- SbVTe4 (#187): PBE+D3(BJ) net magnetization 0.15 Bohr magnetons per atom
- La2FeCoO6 (#14): r²SCAN net magnetization 0.10 Bohr magnetons per atom
- MnZnO3 (R32): DFT-LDA net magnetization 0.00 Bohr magnetons per atom
- CoAu2InSb (#156): GGA-PBE net magnetization 0.32 Bohr magnetons per atom
- FeCo3PtNi3 (P-4m2): GGA-PBE net magnetization 1.28 Bohr magnetons per atom
- Ba2FeNbO6 (#123), starting from the Amm2 structure: r²SCAN net magnetization 0.48 Bohr magnetons per atom
- BaCoSO (#63), (100) plane strained biaxially by +2%, remaining dimensions unchanged: GGA-PBE net magnetization 0.75 Bohr magnetons per atom
- L12-ordered Pt3Ni: GGA-PBEsol (remark: doubtful) net magnetization 0.31 Bohr magnetons per atom
- NiFe (R-3m): WC net magnetization 1.63 Bohr magnetons per atom [experimental value: NiFe (alloy, Fm-3m): saturation moment per atom = 1.64 μB (magnetic induction)]
- CuGaO2 (#156): GGA-PBEsol net magnetization 0.03 Bohr magnetons per atom
- PdNi (Pm-3m): optB88-vdW net magnetization 0.00 Bohr magnetons per atom
- FePtNi2 (#156): GGA-PBEsol net magnetization 1.11 Bohr magnetons per atom
- ZrMo2IrSi4 (Pm): GGA-PBEsol net magnetization 0.07 Bohr magnetons per atom
- cubic perovskite SrCoO3 (Pm-3m): LAK net magnetization 0.64 Bohr magnetons per atom [experimental value: saturation moment per atom = 0.5 μB (cubic perovskite)]
- Fe2CoNi (#123), +1% [001] uniaxial strain, lateral dimensions fixed: LAK net magnetization 2.14 Bohr magnetons per atom
- NdMn2Si2 (#139), +2% [001] uniaxial strain: GGA-PBEsol net magnetization 1.32 Bohr magnetons per atom [experimental value: unstrained NdMn2Si2 (ThCr2Si2 type, I4/mmm): saturation moment per atom = 1.03 μB (powder, 4.2 K, at 20 kOe, Faraday method)]
- Fe2CoNi5 (#47), (100) in-plane biaxial strain of -2.4%: WC net magnetization 1.29 Bohr magnetons per atom
- La3CoTiO8 (#63): r²SCAN net magnetization 0.31 Bohr magnetons per atom
- Co (#225), ferromagnetic: PW91 net magnetization 1.60 Bohr magnetons per atom [experimental value: Co (close-packed cubic, Fm-3m): saturation moment per atom = 1.7 μB]
- FeCoNi (I4mm): revTPSS net magnetization 1.71 Bohr magnetons per atom [experimental value: Fe0.3333Co0.3333Ni0.3333 (alloy, Fm-3m): saturation moment per atom = 1.7 μB (5 K, SQUID magnetometry)]
- CoVTe4 (#187): r2SCAN+rVV10 net magnetization 0.17 Bohr magnetons per atom
- MnNi4Co5 (#156): GGA-PBEsol net magnetization 0.91 Bohr magnetons per atom
- MnO (#131): PBE+U (remark: not the ground state) net magnetization 2.45 Bohr magnetons per atom
- Ni5Au3 (#139), (110) in-plane biaxial strain of -2%: GGA-PBE net magnetization 0.28 Bohr magnetons per atom
- Li2MnSiO4 (#42), (100) in-plane biaxial strain of +1%: GGA-PBEsol net magnetization 0.00 Bohr magnetons per atom
- MnFe4Ni11 (Cm), +2.4% biaxial strain in the (010) plane: GGA-PBE net magnetization 1.33 Bohr magnetons per atom
- MnCoNi6 (#123), (001) plane strained biaxially by +1.6%, remaining dimensions unchanged: GGA-PBE net magnetization 1.12 Bohr magnetons per atom
- FeCo2Pd (#47): GGA-PBE net magnetization 1.58 Bohr magnetons per atom
- CrHfCN (#8): GGA-PBEsol net magnetization 0.00 Bohr magnetons per atom
- FeCo2Ni (#166): GGA-PBEsol net magnetization 1.63 Bohr magnetons per atom
- Ba4FeNiO8 (#7), (001) plane strained biaxially by +2.25%, remaining dimensions unchanged: HSEsol net magnetization 0.43 Bohr magnetons per atom
- CoNi3 (#139), +3% [001] uniaxial strain, lateral dimensions fixed: WC net magnetization 0.91 Bohr magnetons per atom [experimental value: unstrained CoNi3 (Fm-3m): saturation moment per atom = 0.9 μB (extrapolated to 0 K and infinite field, magnetic induction)]